Simulation summary

Compound & Symmetry & System & measured & Functional & Remark & top zone-centre optical mode [cm^-1] \\
\hline
CaCdF₄ & No. 65 & - & - & SevenNet-l3i5 (machine-learned potential) & without LO-TO splitting & 431 \\
ordered In₀.₅Ga₀.₅Se & No. 186 & (0001)-plane biaxial strain: -1.5% & - & PBE+D3(BJ) & without LO-TO splitting & 276 \\
Pt2CoIrSi4 & Pm & - & - & PET-OMat-S (machine-learned potential) & without LO-TO splitting & 451 \\
2H-SnS2 & P-3m1 & -0.5% biaxial strain in the (0001) plane & unstrained SnS2 (P-3m1): highest zone-centre phonon = 339 cm⁻¹ (single crystal, room-temperature far-infrared reflectivity) & vdW-DF-cx & without LO-TO splitting & 333 \\
rubidium fluoride & No. 194 & - & RbF (Fm-3m): highest zone-centre phonon = 156 cm⁻¹ (far-infrared reflection) & LDA & without LO-TO splitting & 220 \\
TiS2 & - & sheet, on the lattice of TiSe2 & - & PET-MAD-S 1.6 (machine-learned potential) & without LO-TO splitting & 349 \\
Tl₂CrMnCl₆ & No. 123 & - & - & PET-OMat-S (machine-learned potential) & without LO-TO splitting & 246 \\
Pb₂ZrHfO₆ & No. 99 & - & - & SevenNet-l3i5 (machine-learned potential) & without LO-TO splitting & 749 \\
GaTaC₂ & No. 186 & - & - & SevenNet-l3i5 (machine-learned potential) & without LO-TO splitting & 815 \\
InCuAl2O4 & P-6m2 & on the lattice of InCuGa2O4 & - & LDA & without LO-TO splitting & 728 \\
ordered Sn₀.₁₂₅Si₀.₈₇₅ & No. 215 & (001)-plane biaxial strain: +0.5% & - & PBE & without LO-TO splitting & 468 \\
Cs4SeS4 & P-43m & - & - & PBEsol+D3(BJ) & without LO-TO splitting & 288 \\
ZnGeTe2 & P4/mmm & - & - & PET-OMat-S (machine-learned potential) & without LO-TO splitting & 90 \\
Ba₂LaSbO₆ & No. 148 & (0001)-plane biaxial strain: +1% & - & r2SCAN & without LO-TO splitting & 708 \\
rock-salt indium nitride & - & under 6 GPa & InN (F-43m): highest zone-centre phonon = 457 cm⁻¹ (film, Raman scattering) & SevenNet-0 (machine-learned potential) & without LO-TO splitting & 309 \\
2H-SiC & P63mc & +1.5% biaxial strain in the (0001) plane, other dimensions held & unstrained SiC (3-layer polytype, F-43m): highest zone-centre phonon = 795 cm⁻¹ (Raman) & CHGNet 0.3.0 (machine-learned potential) & without LO-TO splitting & 634 \\
CdHgSeTe & No. 156 & - & - & PBE+D3(BJ) & without LO-TO splitting & 170 \\
ordered CdS₀.₅Se₀.₅ & No. 156 & (0001)-plane biaxial strain: +2.25% & - & PBEsol & without LO-TO splitting & 255 \\
hcp Hf & P63/mmc & +1.5% biaxial strain in the (10-10) plane & - & PBEsol & without LO-TO splitting & 90 \\
lithium niobite (LiNbO₂) & - & (0001)-plane biaxial strain: +1% & - & MACE-MPA-0 (machine-learned potential) & without LO-TO splitting & 521 \\
ordered Hg₀.₅Zn₀.₅F₂ & No. 141 & - & - & SevenNet-0 (machine-learned potential) & without LO-TO splitting & 398 \\
ScIrSb & P-62m & - & - & r2SCAN & without LO-TO splitting & 258 \\
WMoS₂Se₂ & - & free-standing 2D crystal, uniaxially strained by +3.2% along a shortest lattice vector, transverse dimensions unchanged & - & Stillinger-Weber (force field) & without LO-TO splitting & 466 \\
ordered Zr₀.₅Ti₀.₅O₂ & No. 65 & (100)-plane biaxial strain: +0.8% & unstrained Zr0.5Ti0.5O2 (alloy, Pbcn): highest zone-centre phonon = 799 cm⁻¹ (Raman spectroscopy) & PET-OMAD-S (machine-learned potential) & without LO-TO splitting & 760 \\
CdMg₄SSe₄ & No. 44 & - & - & r2SCAN+D3(BJ) & without LO-TO splitting & 355 \\
hcp copper & No. 194 & - & - & r2SCAN & without LO-TO splitting & 255 \\
bismuth tantalate & No. 65 & - & - & PBE & without LO-TO splitting & 741 \\
Pt₆CuAl & No. 123 & - & - & EAM (force field) & without LO-TO splitting & 277 \\
Ti₂Fe₄SnC & No. 123 & - & - & PBE & without LO-TO splitting & 346 \\
zinc-blende Si₀.₅Ge₀.₅ & No. 216 & biaxially strained by +3.6% in the (110) plane, cell otherwise fixed & Si0.5Ge0.5 (diamond-type random alloy, Fd-3m): highest zone-centre phonon = 490 cm⁻¹ (film, 300 K, Raman scattering) & Tersoff (force field) & without LO-TO splitting & 417 \\
FePd₆Ag & No. 123 & - & - & EAM (force field) & without LO-TO splitting & 220 \\
Ca₂SbI & No. 156 & - & - & PET-OMat-S (machine-learned potential) & without LO-TO splitting & 206 \\